We ran PBE on rocksalt AgCl (Fm-3m) and found that its density is 5.38 g/cm³, its energy above competing phases is 26 meV/atom and its cohesive energy is 2.43 eV/atom. Experiment gives AgCl (Fm-3m) a density of 5.56 g/cm³ (single crystal, 293 K) and a cohesive energy of 533.3 kJ/mol (enthalpy of atomisation at 298 K).
When CaRu4B4 (P42/n) is calculated with r²SCAN, the formation energy is -0.41 eV/atom.
We ran HSE06 on TlCs2F5 (P4/mmm) and found that its formation energy is -2.41 eV/atom.
When NbI2Br2 (C2/m) is calculated with r2SCAN+rVV10, the density is 5.17 g/cm³, the energy above competing phases is 37 meV/atom and the cohesive energy is 3.31 eV/atom.
We ran HSE06 on PdRb2C2 (P-3m1) and found that its theoretical band gap is 2.44 eV. Experiment gives PdRb2C2 (P-3m1) an optical gap of 2.77 eV (at the absorption edge's inflection point, at an unstated temperature, by diffuse reflectance, on a powder).
When MnBi2Te3I2 (R-3m) is calculated with r2SCAN+rVV10, the volume is 35.1 Å³/atom.
We ran r²SCAN on AlNiLu (Pnma) and found that its magnetic moment is 0.00 μB/atom.
When Fe3CuO5F (Pc) is calculated with r²SCAN, the formation energy is -1.58 eV/atom.
We ran r²SCAN on L12 InNi3 and found that its largest atomic moment is 0.36 μB, its magnetisation is 0.21 T, its size of the spin polarisation at Fermi level is 65 % and its lead of parallel spins over the best other order is 25 meV per magnetic atom.
We ran HSE06 on IrP2 (P21/c) and found that its theoretical least direct gap is 2.14 eV.
We ran r²SCAN on WNiBa2O6 (Fm-3m) and found that its formation energy is -2.62 eV/atom.
When NiZn2O4 (Imma) is calculated with PBE, the formation energy is -1.07 eV/atom.
We ran r2SCAN+U linear response on orthorhombic FeLaO3 (Pnma) (transition: Néel) and found that its mean-field Néel temperature by linear response is 776 K, its Curie-Weiss temperature by linear response is -714 K, its magnon bandwidth by linear response is 87 meV and its magnon speed by linear response is 30.5 km/s. As measured, it has a Curie-Weiss temperature of -2000 K (very approximate, Curie-Weiss law poorly obeyed).
We ran r²SCAN on Pd6Ni5S2 (I-4m2) (remark: the magnetic order is undecided) and found that its largest atomic moment is 0.39 μB, its magnetisation is 0.14 T, its size of the spin polarisation at Fermi level is 29 % and its lead of parallel spins over the best other order is 1 meV per magnetic atom.
When Fe2CsO4 (P1) is calculated with HSE06, the theoretical band gap is 1.56 eV.
When Fe4PtP (P-3m1) is calculated with r²SCAN, the largest atomic moment is 3.00 μB, the magnetisation is 1.77 T, the size of the spin polarisation at Fermi level is 7 % and the lead of parallel spins over the best other order is 125 meV per magnetic atom.
We ran HSE06 on In2Mg3Si3O12 (Ia-3d) and found that its theoretical least direct gap is 5.35 eV, its density is 4.51 g/cm³ and its energy above competing phases is 117 meV/atom.
When FeNiF6 (P4/m) is calculated with r2SCAN linear response, Monte Carlo, the Néel temperature by linear response is 568 K.
When Ta2Hf2O9 (P-1) is calculated with PBE, the formation energy is -3.06 eV/atom.
We ran HSE06 on Ti2Li2O5 (P4/nmm) and found that its magnetic moment is 0.00 μB/atom.
We ran r2SCAN+rVV10 on PaF5 (I422) and found that its magnetic moment is 0.00 μB/atom.
When γ-MoC (compare: mixture) is calculated with PBE, the volume in PBE is 10.40 Å³ per atom and the formation energy in PBE is -0.123 eV per atom. In experiments on it, the formation enthalpy is -8.4 kJ/mol (simple hexagonal, 298 K).
When ScPt2KO6 (C2/m) is calculated with r²SCAN, the theoretical band gap is 2.36 eV.
We ran r²SCAN on V2WOs (Fm-3m) and found that its volume is 13.9 Å³/atom.